Computed values

TaWSe4 (P-6m2) | rev-vdW-DF2 | formation energy per atom -0.7 eV atom⁻¹
trigonal PtNi3SeTe3 (P3m1) | SevenNet-0 (machine-learned potential) | formation energy per atom -0.2 eV atom⁻¹
Rb4VS4 (P-43m) | MACE-MPA-0 (machine-learned potential) | formation energy per atom -1.1 eV atom⁻¹
monoclinic IrRuSe4 (P2/m) | LAK (remark: doubtful: it includes the strain energy of another functional's geometry) | formation energy per atom -0.2 eV atom⁻¹
TiSi3O8 (Fmm2) | DFT (PBE) (remark: doubtful: it includes the strain energy of another functional's geometry) | formation energy per atom -2.8 eV atom⁻¹
orthorhombic VTiSi4 (Amm2) | PET-OMat-S (machine-learned potential) | formation energy per atom -0.4 eV atom⁻¹
CoPd3Cu2Sn6 (P-3m1) | r2SCAN meta-GGA | formation energy per atom -0.2 eV atom⁻¹
ScIn3N4 (Cm) | SevenNet-l3i5 (machine-learned potential) | formation energy per atom -0.4 eV atom⁻¹
trigonal CuAgCo (P3m1) | DFT (PBEsol) | formation energy per atom 0.3 eV atom⁻¹
orthorhombic VTiO4 (Imm2) | r2SCAN+D3(BJ)-ATM (remark: doubtful: it includes the strain energy of another functional's geometry) | formation energy per atom -2.9 eV atom⁻¹
TaNbMoSi6 (P2221), P2221 order with 0% unlike pairs | LAK (remark: doubtful: it includes the strain energy of another functional's geometry) | formation energy per atom -0.4 eV atom⁻¹
monoclinic Ti4ZrHfN6 (C2/m) | PET-OMat-S (machine-learned potential) | formation energy per atom -1.8 eV atom⁻¹
tetragonal GeBi2Te4 (I-4m2) | DFT-LDA (remark: doubtful: it includes the strain energy of another functional's geometry) | formation energy per atom 0.0 eV atom⁻¹; vs experiment: GeBi2Te4 (R-3m): formation enthalpy -114 kJ/mol
trigonal AlGa2B3As6 (P3m1) | PBE+D3(BJ) | formation energy per atom 0.2 eV atom⁻¹
trigonal AlYLa2O6 (P3m1) | DFT (PBE) | formation energy per atom -3.1 eV atom⁻¹
trigonal GeBiSb3Te7 (P3m1) | DFT-LDA | formation energy per atom -0.1 eV atom⁻¹
monoclinic Cr2Ti4Sr3O15 (C2) | PBE+U | formation energy per atom -3.1 eV atom⁻¹
ZrNbHf2Si4 (Pmmm) | PET-OMat-S (machine-learned potential) | formation energy per atom -0.4 eV atom⁻¹
B11 CuTi | DFT (PBEsol) (remark: doubtful: it includes the strain energy of another functional's geometry) | formation energy per atom -0.1 eV atom⁻¹; vs experiment: formation enthalpy -22.2 kJ/mol (powder, calorimetry)
monoclinic SnGeSiO6 (P2) | PW91 (remark: doubtful: it includes the strain energy of another functional's geometry) | formation energy per atom -1.8 eV atom⁻¹
trigonal MoZr2SnS8 (P3m1) | PBE+D3(BJ) | formation energy per atom -1.1 eV atom⁻¹
cubic VFeLa2S6 (Fm-3m) | SevenNet-0 (machine-learned potential) | formation energy per atom -1.3 eV atom⁻¹
tetragonal TiHfC2 (P4/mmm) | DFT (PBEsol) | formation energy per atom -0.9 eV atom⁻¹
trigonal HfC (P3m1) | optB88-vdW | formation energy per atom 0.3 eV atom⁻¹; vs experiment: HfC (Fm-3m): formation enthalpy -227 kJ/mol (298 K, combustion calorimetry)